InGaO3 (space group Cmc2_1, orthorhombic), +0.75% uniaxial strain parallel to [100] by RS-DDH → calculated minimum direct band gap 4.099 eV [experimental value: unstrained InGaO3 (β-Ga2O3 type, C2/m): band gap 3.3 eV (approximate)]
BaSrGa4S4Se4 (space group C222, orthorhombic), at 4 gigapascals by HSE06 → calculated minimum direct band gap 3.301 eV
Sr2TaNO3 (space group Cmcm), -2.4% biaxial strain in the (010) plane by HSE06 → calculated minimum direct band gap 1.845 eV
RbMg3ZnPAs2 (space group Pmm2, orthorhombic) by HSE06 → calculated minimum direct band gap 1.833 eV
Sc2In2AlN5 (space group C2/m) by HISS → calculated minimum direct band gap 3.378 eV
Cu2InGaS4 (space group I-4, tetragonal), +1.5% strain along [110], no Poisson relaxation by DD-RSH-CAM → calculated minimum direct band gap 2.193 eV
AlN (space group Fm-3m) by PBEsol → calculated minimum direct band gap 5.670 eV [experimental value: AlN (F-43m): smallest direct gap 5.93 eV (film, spectroscopic ellipsometry)]
TlGeSbBr6 (space group P312) by r2SCAN → calculated minimum direct band gap 2.287 eV
BeCd2ZnS4 (space group R3m, rhombohedral) by r2SCAN → calculated minimum direct band gap 2.024 eV
CdAl4Sb4Te (space group R3m, rhombohedral) by HSE06 → calculated minimum direct band gap 1.819 eV, harmonic average of the effective mass of holes over crystal directions 0.223 m_0
Ag6N2O6SeS (space group R3, rhombohedral) by MN12-SX → calculated minimum direct band gap 2.362 eV
Ga6AlAsSb6 (space group Imm2, orthorhombic), -1% uniaxial strain parallel to [100] by HISS+SOC → calculated minimum direct band gap 1.178 eV, energy relative to the unstrained structure 0.914 meV/atom, longitudinal stress in uniaxial tension (+) or compression (−) -1.072 GPa
Ag2HgGeSSe3 (space group Cm, monoclinic) by HSE12s → calculated minimum direct band gap 0.876 eV
Hf2SnS4Se2 (space group P-3m1) by r2SCAN+D3(BJ) → calculated minimum direct band gap 1.302 eV
Ag2SiS3 (space group C2/c, monoclinic) by HISS → calculated minimum direct band gap 2.702 eV
MgCdZnS3 (space group P3m1, trigonal), -3.6% (0001) biaxial strain, out-of-plane dimension fixed by HSEsol → calculated minimum direct band gap 2.828 eV
CdGaAsSe (space group R3m, rhombohedral) by HSE06 → calculated minimum direct band gap 1.034 eV
rock-salt CsBr (space group Fm-3m) by GW (G0W0@HSE06) → calculated minimum direct band gap 7.153 eV [experimental value: CsBr (Pm-3m): band gap 7.3 eV]
MgP2O6 (space group C2/m, monoclinic) by HSE06 → calculated minimum direct band gap 7.355 eV
GaB3As3Bi (space group P3m1, trigonal) by r2SCAN (remark: doubtful: the gap is so narrow that the bands may be crossed or inverted) → calculated minimum direct band gap 0.198 eV
BeTe (space group F-43m, cubic) by PBEsol+SOC → calculated minimum direct band gap 3.253 eV [experimental value: smallest direct gap 4.1 eV (298 K)]
ZrPbO4 (space group I-4m2, tetragonal) by SCAN0 → calculated minimum direct band gap 4.208 eV
ScInGa2N4 (space group I-4), on the lattice of YInGa2N4 by HSE06 → calculated minimum direct band gap 2.785 eV
In2Ga2AlAs5 (space group R3m, rhombohedral), lattice parameters set to In2Ga2AlP5 values by sX-LDA → calculated minimum direct band gap 1.003 eV
SnGeSi6 (space group Pmm2, orthorhombic), +3% shear, axes [010] and [001] by LDA → calculated minimum direct band gap 0.271 eV
Rb2CdZrO4 (space group I-4, tetragonal), lattice parameters set to K2CdZrO4 values by PBEsol → calculated minimum direct band gap 3.098 eV
BaSrBiF (space group P4/nmm, tetragonal), lattice parameters set to BaCaBiF values by HSEsol → calculated minimum direct band gap 1.138 eV
SrAg6F8 (space group R-3, rhombohedral), -3% uniaxial strain parallel to [1-100] by RS-DDH → calculated minimum direct band gap 3.374 eV
ZnV2O6 (space group Amm2, orthorhombic), -1% (001) biaxial strain by HSE06 → calculated minimum direct band gap 3.245 eV [experimental value: unstrained ZnV2O6 (C2/m): smallest direct gap 2.6 eV (powder, diffuse reflectance)]
AlP (space group P4_2/mnm, tetragonal) by r2SCAN+D3(BJ) → calculated minimum direct band gap 2.181 eV [experimental value: AlP (F-43m): smallest direct gap 3.6 eV (298 K, at zone centre)]
CaBi2ZrO6 (space group R3, rhombohedral) by HSE06 → calculated minimum direct band gap 4.424 eV
Mg4SnSe2Te3 (space group R3m, rhombohedral) by HISS → calculated minimum direct band gap 1.838 eV, harmonic average of the effective mass of holes over crystal directions 0.472 m_0